DFT results

## Ba$_{4}$P$_{2}$O (Cmce, No. 64)
r2SCAN+rVV10 results
calculated min. direct gap: 1.20 eV

## Be2FeN2 (P-3m1)
HSE results
calculated min. direct gap: 2.22 eV

## SiHBr3·H2O (P1)
rev-vdW-DF2 results
calculated min. direct gap: 3.65 eV

## Zn$_{2}$SrSb$_{2}$ (P$\bar{3}$m1, No. 164)
HSE results
calculated min. direct gap: 0.35 eV
experiment: band gap 0.27 eV (polycrystal, thermal gap from the Seebeck maximum)

## Nb$_{3}$YO$_{6}$ (P6$_{3}$22, No. 182)
GGA-PBE results
calculated min. direct gap: 1.56 eV

## Bi$_{2}$O$_{5}$Te (Cm, No. 8)
r2SCANh results
calculated min. direct gap: 3.76 eV
ρ: 7.98 g/cc
energy relative to competing phases: 71 meV atom⁻¹
experiment: Bi2O5Te (Aem2): band gap 3.21 eV; Bi2O5Te (smirnite, Aem2): density 7.78 g/cm³ (specific gravity)

## LiScGe2O6 (Pmn21)
HSE results
calculated min. direct gap: 5.17 eV

## Al$_{2}$RaSe$_{4}$ (P2/m, No. 10)
HSEsol results
calculated min. direct gap: 3.41 eV
ρ: 4.50 g/cc
energy relative to competing phases: 106 meV atom⁻¹